Computed values

Task: estimate the LDA result for substitutional Ba on the Cs site in ordered Cs0.25Rb0.75H [Pm-3m] (1 of 4 replaced) (remark: doubtful).
Answer: total spin moment m_s of the cell 0.001 μB and largest atomic spin magnetic moment 0.000 μB

Q: What does PBEsol give for the (001) Ca3In2As4 surface [Pnnm] (film thickness 4.3 Å)?
A: The nearest-neighbor distance averaged over all atoms is 2.690 Å, the film thickness (nucleus to nucleus) is 3.232 Å and the minimum interatomic distance is 2.598 Å.

Task: estimate the PBEsol result for substitutional Sc on the Ti site in TiNiSi2 [P4/mmm] (1 of 8 replaced).
Answer: ΔE_sub 0.30 eV

Q: What does r2SCAN give for the (001) CoCu2 surface [I4/mmm] (film thickness 22.0 Å)?
A: The net magnetization is 0.57 μ_B/atom.

Q: What does PBEsol+D3(BJ) give for the (110) cubic gallium nitride surface (film thickness 6.4 Å)?
A: The ionization potential (IP) is 5.88 eV.
Measurements on GaN (P63mc) find an ionisation energy of 7.5 eV (p-type; sum of electron affinity and band gap).

Q: What does PBEsol give for a (10-10)-oriented film of NiCu2Al3 (~7 Å thick ({211} of the parent cubic lattice), outermost Al replaced by In)?
A: The work function Φ is 4.40 eV.

Task: estimate the r2SCAN+D3(BJ) result for the (001) tetragonal magnesium fluoride surface (film thickness 7.5 Å).
Answer: E_vac − E_CBM 1.27 eV

Q: What does PBEsol give for BaSrZrRuO6 [F-43m]?
A: The formation energy per atom is -2.66 eV per atom.

Task: estimate the PBE+D4 result for the (110) surface of GaB2As3 [Cmc21] (5.4 Å film).
Answer: ionization potential (IP) 5.08 eV

Q: What does PBEsol give for RbAgTiO3 [C2/c]?
A: The average distance from Ag to its 5 nearest neighbors is 2.544 Å.

Task: estimate the PBE0@PBE result for a two-dimensional crystal of gallium(II) sulfide (GaS) [R3m] (2L).
Answer: calculated band gap E_g 3.49 eV
When GaS (3-layer polytype, R3m) is measured, the band gap is 2.53 eV (nanostructure, optical).

Q: What does PBE give for GeSiN2O [P2_1]?
A: The minimum interatomic distance is 1.640 Å.